PBEsol predicts that orthorhombic W3TaRh2 (space group Fmm2, #42) has a lowest zone-centre optic mode frequency (negative when imaginary) of -45.22 1/cm.

HSE06 predicts that monoclinic AlIn2BNP3 (space group Cm, #8) has a formation energy from the elements of -0.2 eV per atom.

Experiment gives unstrained BN (graphite-like layered, P63/mmc) a = 2.49 Å. Experiment gives unstrained BN (h-BN, P63/mmc) a density of 2.27 g/cm³. r2SCAN+rVV10 gives hexagonal boron nitride (+2.4% uniaxial strain parallel to [1-100]) an a of 2.545 Å, a calculated density of 2.310 g cm⁻³, an average nearest-neighbor distance ⟨dNN⟩ of 1.452 Å, a minimum distance from B to its nearest neighbors of 1.452 Å, a longest center-to-vertex distance in the B coordination polyhedron of 1.472 Å and an avg. transverse strain εT of -0.279 %.

PBEsol predicts that hexagonal Mg2LaHgP3 (space group P63/mmc, #194) has a formation energy from the elements of -0.7 eV per atom.

In the lab, InBiO3 (Pna21) shows a volume of 13.99 Å³/atom (diffraction). PBEsol gives rhombohedral InBiO3 (space group R-3, #148) a volume of 14 Å³ per atom.

r2SCAN gives hexagonal SrPd2In (space group P63/mmc, #194) (+1% uniaxial strain parallel to [11-20]) a volume of 24 Å³ per atom.

MACE-MPA-0 (machine-learned potential) gives orthorhombic La2Pt2O3N (space group Fmmm, #69) (remark: doubtful: it relaxed to a cell whose proportions differ from the given one's by over 8%) an arithmetic mean of the Voigt and Reuss shear moduli of 36.09 GPa, an E_VRH of 96.87 GPa, a Poisson's ratio (Hill) of 0.342, a polycrystalline longitudinal sound velocity of 3.822 km/s, a vt (polycrystal) of 1.873 km/s and a θD^el of 255.5 K.

MACE-MPA-0 (machine-learned potential) predicts that tetragonal Cs2HgTe2 (space group I4/mmm, #139) (remark: doubtful: it relaxed to a cell whose proportions differ from the given one's by over 8%) has a c44 of 2.85 GPa, a Poisson's ratio (Hill) of 0.277, a polycrystalline longitudinal sound velocity of 1.876 km/s, a vt (polycrystal) of 1.041 km/s and a θD^el of 87.69 K.

PBEsol predicts that cubic Mg3GeO (space group Pm-3m, #221) has a volume of 15 Å³ per atom.

BEEF-vdW gives trigonal ordered Ba0.5Ca0.5AgAs (space group P-3m1, #164) a volume of 26 Å³ per atom.

LDA gives orthorhombic ordered Zn0.2Cd0.8S0.4Se0.6 (space group Imm2, #44) a CBM effective mass of 0.07 m0.

r2SCAN+D3(BJ)-ATM gives monoclinic ordered Cs1.5K0.5AgP (space group Pm, #6) a formation energy from the elements of -0.4 eV per atom.

SevenNet-0 (machine-learned potential) predicts that orthorhombic TaSi (space group Pnma, #62) (+1% [001] uniaxial strain, lateral dimensions fixed) has an E_strained − E_unstrained of 1.283 meV atom⁻¹ and a longitudinal stress in uniaxial tension (+) or compression (−) of 2.642 GPa.

PBEsol gives rhombohedral LuTlS2 (space group R-3m, #166) a c33 of 99.87 GPa, a c44 of 32.38 GPa, a Poisson's ratio (Hill) of 0.255, a polycrystalline longitudinal sound velocity of 3.529 km/s, a vt (polycrystal) of 2.024 km/s and a θD^el of 232.0 K.

HSE06 gives monoclinic ordered Si2.5Ge0.5C2 (space group Cm, #8) a formation energy from the elements of 0.0 eV per atom.

PBEsol predicts that trigonal Sr3As2 (tristrontium diarsenide) (space group P-3m1, #164) has a lowest zone-centre optic mode frequency (negative when imaginary) of 89.61 1/cm.

Experimentally, PbSe (Fm-3m) has a band gap of 0.27 eV (cubic, 300 K). LDA+SOC gives clausthalite (lead monoselenide) (remark: doubtful: the gap is so narrow that the bands may be crossed or inverted) a calculated Eg of 0.0 eV.

PBEsol predicts that orthorhombic TiTaAl2 (space group Pmmm, #47) has a formation energy from the elements of -0.3 eV per atom.

r2SCAN gives hexagonal Zr6Si2Al (space group P-62m, #189) a density of electronic states g(E) within roughly 0.2 eV on either side of the Fermi level of 1.007 states/eV per atom.

HSE06 predicts that tetragonal LaNiGe2Si (space group I4mm, #107) has a calculated Eg of 0.0 eV.

PBEsol predicts that Tl2HSeBr (space group P21/m) (+2.4% biaxial strain in the (001) plane) has a lowest zone-centre optic mode frequency (negative when imaginary) of 15.14 1/cm, a one-third of the trace of the high-frequency dielectric tensor of 7.526 and a directionally averaged long-wavelength refractive index of 2.743.

r2SCAN gives tetragonal MgAlIn2 (space group I-4m2, #119) (under biaxial strain of +3% in the (001) plane) a lattice strain perpendicular to the (001) planes of -3.974 %.

PBEsol gives trigonal TaNi2P2 (space group P-3m1, #164) a resistivity ρ at 300 K of 22 μΩ-cm.

When unstrained SnS (Pnma) is measured, the volume is 24.19 Å³/atom (diffraction). CHGNet 0.3.0 (machine-learned potential) predicts that SnS (space group Pnma) (-1.2% uniaxial strain along [001]) (remark: doubtful: it relaxed to a cell whose proportions differ from the given one's by over 8%) has a volume of 26 Å³ per atom.